First-principles data

AlInPSb (#160), neutral missing P atom (v_P), 28-atom cell | DFT-LDA (remark: doubtful) | computed largest energy gap near the Fermi level: 0.281 eV
monoclinic CoGe (#12), (100) slab, 5.7 Å film | DFT (PBEsol) | electronic DOS in a window of about ±0.2 eV centered on the Fermi energy: 0.843 states/eV per atom
Al4N3P (#38), neutral missing N atom (v_N) (site 1 of 2), 32-atom cell | DFT-LDA | electronic DOS in a window of about ±0.4 eV centered on the Fermi energy: 0.126 states/eV per atom
ferroelectric LiNbO3 (R3c) | r2SCAN0 | computed energy gap: 6.05 eV; vs experiment: band gap = 3.76 eV (powder, diffuse reflectance)
BiBa2Sb2 (#71) | DFT (PBEsol) | enthalpy of formation: -0.86 eV atom⁻¹
GaAl3O6 (R3) | DFT (PBE) (remark: doubtful: it includes the strain energy of another functional's geometry) | enthalpy of formation: -2.71 eV atom⁻¹
MgSnGe4O6 (Pmm2) | r2SCAN+rVV10 | CBM effective mass: 0.42 mₑ
MnCaSi (#129), Al atom occupying a Si lattice site (Al_Si), 25% Al | rVV10 | electronic DOS in a window of about ±0.4 eV centered on the Fermi energy: 0.765 states/eV per atom | degree of spin polarisation around E_F: -26.20 % | cell spin magnetic moment: 7.943 Bohr magnetons | maximum atom-resolved spin moment: 1.998 Bohr magnetons
NbTaAsP (#44) | DFT (PBE) | enthalpy of formation: -0.81 eV atom⁻¹
Al2GeSiO7 (#8), (010) slab, 7.9 Å film | DFT (PBEsol) | E_vac − E_VBM: 7.41 eV
CSi2 (#8) | DFT (PBEsol) | average volume per atom: 13.3 A^3/atom
Li4PCl (#166), (11-20) slab, 8.4 Å film | DFT (PBEsol) | computed energy gap: 1.35 eV
HfZrO4 (Pmmn), (100) surface, 3.6 Å film | HSE06@PBE | computed E_g (direct): 5.598 eV
2H-NbLiS2, (10-10) slab, 5.8 Å film | HSE06@PBE (remark: doubtful: the step to a band edge, which was taken from another method's bands, may not hold here) | CBM depth below vacuum: 4.15 eV
HgSe, (110) slab, about 9 Å thick | HSE06 hybrid DFT | computed E_g (direct): 1.290 eV
MoWS4, 2D form | DFT (PBE) | E_vac − E_VBM: 5.70 eV